First-principles data

Calculations on Al3PtCu2 in Cmmm with r2SCAN yield an average volume per atom of 13.6 A^3/atom. With LDA, we obtain for AlGa2InSb4 in Amm2 an average volume per atom of 29.4 A^3/atom. Calculations on PtCaBN in P4/nmm (using the CaNiBN cell parameters) with rMS-RPBEl yield a theoretical energy band gap of 0.00 eV. With PET-OMat-S (machine-learned potential), we obtain for barium pernitride in C2/c an average volume per atom of 19.4 A^3/atom. Experiment gives BaN2 (C2/c) a volume of 18.39 Å³/atom (295 K, diffraction). Calculations on KNaTe in P-62m with r2SCAN yield an average electron effective mass of 0.24 mₑ. Calculations on Sn2Pb3SeTe4 in I4mm (external pressure of 3 GPa) with PET-OMat-S (machine-learned potential) yield an average volume per atom of 31.3 A^3/atom. Calculations on Sc2SiS in R-3m with vdW-DF-C09 yield a D(E) averaged from about 0.2 eV below to about 0.2 eV above EF of 0.322 states/eV per atom and an avg. Fermi velocity vF of 4.270 10⁵ m/s. Calculations on Cs2Ga2Bi2O in C2/m with PBEsol yield an average volume per atom of 31.1 A^3/atom. With GW (G0W0@r²SCAN), we obtain for CaTi2O4-type magnesium aluminate (uniaxial strain ∥ [001]: +0.5%) a theoretical energy band gap of 8.26 eV. With r2SCAN, we obtain for Bi3PS2 in Immm a D(E) averaged from about 0.2 eV below to about 0.2 eV above EF of 0.422 states/eV per atom. With PBEsol, we obtain for Mo2CaSrO8 in I-4 a bulk modulus B0 of 76 GPa. With rVV10, we obtain for GeIn4STe6 in P-3m1 (on the lattice of GeSc4STe6) a D(E) averaged from about 0.4 eV below to about 0.4 eV above EF of 0.414 states/eV per atom. Calculations on Pt3HfS3Se5 in Pm with LDA (remark: doubtful: it includes the strain energy of another functional's geometry) yield a formation energy of -0.65 eV atom⁻¹. With DD-r²SCANH, we obtain for AlGaScN3 in Imm2 (external pressure of 7.5 GPa) a theoretical min. direct gap of 3.675 eV. With r²SCAN+D3(BJ), we obtain for K3CsSe2 in P-4m2 a theoretical min. direct gap of 2.360 eV. Calculations on Zn2LaMg2 in I4/mmm with LDA yield a lowest zone-centre optic mode frequency (negative when imaginary) of 98.54 cm^-1. With HSE06+D3(BJ), we obtain for CdI2-type SiS2 in P-3m1 (+2.25% uniaxial strain along [11-20], other dimensions held) (remark: without LO-TO splitting) a highest Γ-point phonon frequency of 588 cm^-1. In experiments on unstrained SiS2 (bulk chain structure of edge-sharing tetrahedra, Ibam), the highest zone-centre phonon is 630 cm⁻¹ (Raman). Calculations on Al4GaN2P3 in I-4m2 (+1.6% (001) biaxial strain) with r2SCAN yield an energy difference ΔE with respect to the unstrained lattice of 4.329 meV atom⁻¹ and a mean in-plane stress (negative in compression) of 2.721 GPa. Calculations on yttrium dialuminide in P6/mmm (+2% (0001) biaxial strain) with HSE06 (remark: without LO-TO splitting) yield a highest Γ-point phonon frequency of 334 cm^-1. With PBEsol, we obtain for LaZn2S3 in P-3m1 a lowest zone-centre optic mode frequency (negative when imaginary) of 44.22 cm^-1. Calculations on InGa2AsBi2 in I-4m2 with MS-B86bl yield an average volume per atom of 31.2 A^3/atom. With BLYP, we obtain for tantalum monosulfide in P6_3/mmc a theoretical energy band gap of 0.00 eV. With HSE06, we obtain for Ga2AgNaTe4 in I-4 a ρ of 4.968 g/cm^3, an average nearest-neighbor distance ⟨dNN⟩ of 2.706 Å, a unit-cell parameter a of 6.658 Å, a c-axis length of 11.77 Å, a mean Ag–neighbor distance (4 nearest neighbors) of 2.863 Å and a mean Na–neighbor distance (4 nearest neighbors) of 2.999 Å. With TPSSh, we obtain for Ge6SSe4Te in P3m1 (remark: doubtful) a theoretical min. direct gap of 0.613 eV. Calculations on W4TaN5 in Amm2 with AM05 yield an average volume per atom of 10.1 A^3/atom. With MS-PBEl, we obtain for CuPdS2 in Pmna an average volume per atom of 18.6 A^3/atom. With PBEsol, we obtain for Zn3BeSe4 in P-43m a formation energy of -0.68 eV atom⁻¹. With PET-MAD-S 1.6 (machine-learned potential), we obtain for Fr2AgYBr2Cl4 in I4/mmm a stiffness matrix element C44 of 8.80 GPa, an isotropic Poisson ratio (VRH) of 0.300, a speed of sound (longitudinal, polycrystalline) of 2.901 km/s, a vt (polycrystal) of 1.551 km/s and an elastic Debye temperature θD of 161.0 K. Calculations on Pd3Mg2As in R-3m with SevenNet-0 (machine-learned potential) yield a bulk modulus B0 of 103 GPa. With PBEsol, we obtain for Cr3SnGe2 in P6/mmm a D(E) averaged from about 0.2 eV below to about 0.2 eV above EF of 0.900 states/eV per atom, a modulus of rigidity (Hill average) of 92.84 GPa, a polycrystalline Young's modulus (Hill) of 233.8 GPa, a stiffness matrix element C11 of 307.8 GPa, a stiffness matrix element C12 of 116.2 GPa and a stiffness matrix element C13 of 80.40 GPa. Calculations on Zn2Hg2CdTe5 in I-4m2 with Stillinger-Weber (force field) yield a lowest zone-centre optic mode frequency (negative when imaginary) of 32.59 cm^-1. Calculations on Al4P3N in P-43m with WC yield an average volume per atom of 17.4 A^3/atom.